Calculated properties

With PET-MAD-S 1.6 (machine-learned potential), we obtain for Si3Ge (C2/m, No. 12) (remark: without LO-TO splitting) a top zone-centre optical mode of 494 cm⁻¹. Experimentally, Si0.75Ge0.25 (diamond-type random alloy, Fd-3m) has a highest zone-centre phonon of 502 cm⁻¹ (film, 300 K, Raman scattering).

With PET-MAD-S 1.6 (machine-learned potential), we obtain for Cd6S2Te3Se (Cm, No. 8) a S-wave velocity of the polycrystalline material of 1.615 km/s and an elastic-constant Debye temperature T_D of 172.8 K.

With LDA, we obtain for Lu2Tl2SSe3 (P3m1) a reciprocal of the direction-averaged inverse hole effective mass of 0.265 m0.

Calculations on NbTiC (Cm, No. 8) with r²SCAN+SOC yield an electronic DOS in a window of about ±0.4 eV centered on the Fermi energy of 0.645 states/eV per atom.

Calculations on α-TeO2 with HSE06 yield a calculated direct band gap of 4.207 eV. In the lab, TeO2 (P41212) shows a smallest direct gap of 3.79 eV (alpha-TeO2 (paratellurite), powder, diffuse reflectance spectroscopy).

With HSE06, we obtain for MgSc2ZrO (P4/mmm) a calculated VBM–CBM gap of 0.00 eV.

With r2SCAN, we obtain for D022 VAl3 (I4/mmm) (-0.5% biaxial strain in the (110) plane) a volume per atom of 14.3 Å³ per atom.

Calculations on AlB3P2As2 (P3m1, No. 156) (under biaxial strain of -1% in the (0001) plane) with HSE06 yield a volume per atom of 14.3 Å³ per atom.

With HSE06, we obtain for CdPt2Ba (R-3m, No. 166) a B_0 of 58 GPa.

With MACE-MPA-0 (machine-learned potential), we obtain for NiPtSi (P3m1, No. 156) a volume per atom of 13.8 Å³ per atom.

With HSE06, we obtain for Al2AgLiS4 (I-4, No. 82) a density ρ of 2.992 g/cm^3, an average nearest-neighbor distance of 2.322 angstrom, an a of 5.659 angstrom, a c-axis lattice parameter of 10.29 angstrom and a ⟨d_NN⟩ (S site, 4-fold coordination) of 2.386 angstrom.

Calculations on NaBC (P-6m2, No. 187) with LDA yield a reciprocal of the direction-averaged inverse hole effective mass of 0.356 m0.

Calculations on Al2PtBa (R3m, No. 160) with BEEF-vdW yield a formation energy per atom of -0.68 eV per atom.

Calculations on SnAu2MgSe3Te (Cm, No. 8) with HSE06 yield a volume per atom of 28.5 Å³ per atom.

With HISS, we obtain for Al2Se5 (I4/m, No. 87) (under biaxial strain of -0.5% in the (001) plane) a calculated direct band gap of 2.841 eV.

Calculations on Tl2FrCl3 (I4/mmm, No. 139) with r2SCAN yield an a of 4.771 angstrom, a c-axis lattice parameter of 19.94 angstrom, a density ρ of 5.403 g/cm^3, an average nearest-neighbor distance of 3.152 angstrom and an avg. distance from Tl to its 6 NNs of 3.322 angstrom.